FeIrNi2 [Pmm2], at 6 GPa / DFT-PBE / net moment: 1.08 μB per atom
O2 V1 [P4$_{2}$/mnm], cell parameters taken from SnO$_{2}$ / DFT-HSE06 / net moment: 0.33 μB per atom
Co1 Fe7 [Im$\bar{3}$m], +2.4% isotropic strain within the (001) plane / DFT-PBEsol / net moment: 2.26 μB per atom
Br6 Gd1 Na3 [R3] / HSEsol / net moment: 0.70 μB per atom
Al2 Co3 Pt3 [Fmmm] / optB86b-vdW / net moment: 0.59 μB per atom
Li1 O4 Rb2 V1 [Cmc2$_{1}$] / DFT-r2SCAN / net moment: 0.00 μB per atom
awaruite (FeNi$_{3}$), under uniaxial strain of +1.5% in the [001] direction, other dimensions fixed / optB88-vdW / net moment: 1.17 μB per atom [measured: unstrained FeNi3 (Pm-3m): saturation moment per atom 1.183 μB (magnetic induction)]
paramelaconite (Cu$_{4}$O$_{3}$), -4.5% isotropic strain within the (001) plane / DFT-r2SCAN / net moment: 0.27 μB per atom
half-Heusler PtMnSb / DFT-r2SCAN / net moment: 1.38 μB per atom [measured: net moment 1.37 μB/atom (at 2 K, by SQUID magnetometry, on a single crystal)]
Co6 Mn1 Pt1 [P4/mmm] / revPBE (remark: not the ground state) / net moment: 1.44 μB per atom
CaCoO2 [P4/mmm], +2% uniaxial strain along [100] / PW91 / net moment: 0.48 μB per atom
Fe1 Ni1 [Pm$\bar{3}$m], under 7.5 GPa / LAK / net moment: 1.92 μB per atom [measured: Fe0.5Ni0.5 (alloy, Fm-3m) at ambient pressure: saturation moment per atom 1.69 μB (experimental value quoted from Swartzendruber et al.)]